IrTe2Cl [Pca21]; hybrid DFT (HSE06); theoretical least direct gap: 1.92 eV
Lu4BiO4I [Cmmm, #65]; DFT (r2SCAN); theoretical least direct gap: 0.98 eV
K2ZnTe2 (potassium zinc telluride) [Imm2, #44]; hybrid DFT (HSE06); theoretical least direct gap: 1.37 eV; vs experiment: K2ZnTe2 (Ibam): band gap 3.0 eV (powder, optical)
Mg2AlTaN4 (magnesium aluminum tantalum nitride) [P2/m, #10]; hybrid DFT (HSE06); theoretical least direct gap: 1.60 eV; density: 6.59 g/cm³; energy above competing phases: 93 meV/atom
LiCaF3 (lithium calcium fluoride) [Pnma, #62]; hybrid DFT (HSE06); theoretical least direct gap: 10.38 eV
CsFeTe2 [C2/m]; r2SCAN+rVV10; theoretical least direct gap: 0.94 eV
LuOF [P4/nmm]; hybrid DFT (HSE06); theoretical least direct gap: 6.46 eV
Tl2MnF6 (thallium manganese fluoride) [P4/nmm, #129]; hybrid DFT (HSE06); theoretical least direct gap: 2.69 eV; density: 6.06 g/cm³
Ba3Pb4Te7 (barium lead telluride) [R3, #146]; hybrid DFT (HSE06); theoretical least direct gap: 2.32 eV
Rb2CuCl3 (rubidium copper chloride) [Pnma, #62]; HSEsol; theoretical least direct gap: 3.82 eV; density: 3.39 g/cm³; energy above competing phases: -13 meV/atom
LiTlS2 (lithium thallium sulfide) [Pna2_1, #33]; DFT (r2SCAN); theoretical least direct gap: 1.64 eV
Ba4NI4F [I222, #23]; hybrid DFT (HSE06); theoretical least direct gap: 2.63 eV
Li2MgSi (lithium magnesium silicide) [F-43m, #216]; DFT (PBE); theoretical least direct gap: 1.98 eV
K3SeS2 [P-62m, #189]; hybrid DFT (HSE06); theoretical least direct gap: 2.42 eV
NaLuP2S6 [P-1, #2]; DFT (r2SCAN); theoretical least direct gap: 2.96 eV
RbCdIn2P3 [P42/mmc]; hybrid DFT (HSE06); theoretical least direct gap: 0.82 eV
Cr2V3Se6 [R-3]; hybrid DFT (HSE06); theoretical least direct gap: 1.38 eV
Li2PdO2 (lithium palladium oxide) [Immm, #71]; hybrid DFT (HSE06); theoretical least direct gap: 3.79 eV; density: 4.93 g/cm³; energy above competing phases: -96 meV/atom; vs experiment: density 4.85 g/cm³ (Li2CuO2 type, single crystal, X-ray density, single-crystal X-ray diffraction)
Na2SiH6 [Fm-3m, #225]; hybrid DFT (HSE06); theoretical least direct gap: 3.02 eV
RuReCl6 (ruthenium rhenium chloride) [P-31m, #162]; r2SCAN+rVV10; theoretical least direct gap: 0.48 eV
KScTe4 (potassium scandium telluride) [P4/nbm, #125]; hybrid DFT (HSE06); theoretical least direct gap: 1.24 eV
Li7MgN3 (lithium magnesium nitride) [Amm2, #38]; hybrid DFT (HSE06); theoretical least direct gap: 1.83 eV
NbOBrF2 [Pc, #7]; hybrid DFT (HSE06); theoretical least direct gap: 2.37 eV
PbCu2O2 [P21/c]; hybrid DFT (HSE06); theoretical least direct gap: 2.30 eV; vs experiment: PbCu2O2 (C2/c): band gap 1.7 eV (powder, optical measurement)
Mg2Mn3Fe7O16 (magnesium manganese iron oxide) [Pm, #6]; r2SCAN+U; theoretical least direct gap: 0.58 eV
titanium(III) chloride (TiCl3) [P-1, #2]; r2SCAN+U; theoretical least direct gap: 1.82 eV
TlBiF4 (thallium bismuth fluoride) [I4_1/amd, #141]; DFT (r2SCAN); theoretical least direct gap: 4.05 eV
AgGaP2Se6 [P-31c, #163]; r2SCAN+rVV10; theoretical least direct gap: 0.87 eV; vs experiment: AgGaP2Se6 (α, orthorhombic, Pbca): band gap 2.6 eV
NaSrP (sodium strontium phosphide) [P6_3/mmc, #194]; hybrid DFT (HSE06); theoretical least direct gap: 1.92 eV; density: 3.11 g/cm³; energy above competing phases: 86 meV/atom
bismuth(III) oxide (Bi2O3) [R-3m, #166]; DFT (PBE); theoretical least direct gap: 1.72 eV; vs experiment: Bi2O3 (β, tetragonal, P-421c): band gap 2.58 eV
magnesium hexafluorozirconate (MgZrF6) [Cmcm, #63]; hybrid DFT (HSE06); theoretical least direct gap: 9.10 eV
Li2SrSiO4 [I-42m]; hybrid DFT (HSE06); theoretical least direct gap: 7.40 eV